First-principles data

Calculations on Sr2Ni3P4 (space group P-4m2) with DFT-HSE06 yield a theoretical band gap of 0.00 eV.
With MS1, we obtain for Au3Cu5 (space group Cmmm) a volume of 13.4 Å³ per atom.
With DFT (LDA), we obtain for HfSi₂GeSe₈ (space group Cmm2) a density of states within about 0.4 eV of the Fermi level of 0.466 states/eV per atom.
With DFT-HSE06, we obtain for ordered InP₀.₅As₀.₅ (space group R-3m) a theoretical band gap of 0.90 eV.
With DFT-HSE06, we obtain for Mn2FeAl (space group P4/mmm) (remark: doubtful: it relaxed to a cell whose proportions differ from the given one's by over 8%) a transverse speed of sound in a polycrystal of 3.525 km/s and an elastic Debye temperature of 469.7 K.
With PET-OMat-S (machine-learned potential), we obtain for Cu₂ZrP₂ (space group P-3m1) (+1.5% uniaxial strain along [0001]) an energy relative to the unstrained cell of 1.557 meV/atom and a uniaxial stress, positive in tension of 2.131 GPa.
Calculations on AgSc2AsSe2 (space group I-4m2) with MS0 yield a volume of 28.1 Å³ per atom.
With optB88-vdW, we obtain for CaCuP (space group P6₃/mmc) (remark: without LO-TO splitting) a highest zone-center phonon of 294 cm⁻¹.
With DFT-r2SCAN, we obtain for smithsonite (ZnCO3) (space group R-3c) (at 6 GPa) a change in volume of -4.088 %.
With DFT-HSE06, we obtain for Co₂HfSi₂ (space group I4/mmm) (-2% biaxial strain in the (110) plane) a density of states within about 0.2 eV of the Fermi level of 0.281 states/eV per atom, an energy relative to the unstrained cell of 15.71 meV/atom and a mean in-plane stress, positive in tension of -10.00 GPa.
With DFT-HSE06, we obtain for ZnTe (space group P6₃mc) (at 1 GPa) (remark: without LO-TO splitting) a highest zone-center phonon of 205 cm⁻¹. When ZnTe (zinc blende, F-43m) at ambient pressure is measured, the highest zone-centre phonon is 177 cm⁻¹ (single crystal, 300 K, off-resonance Raman).
Calculations on YPd₂Ge₂ (space group I4/mmm) (+1% uniaxial strain along [100], other dimensions held) with DFT-PBEsol yield a density of states within about 0.2 eV of the Fermi level of 0.521 states/eV per atom, an energy relative to the unstrained cell of 0.926 meV/atom and a uniaxial stress, positive in tension of 1.676 GPa.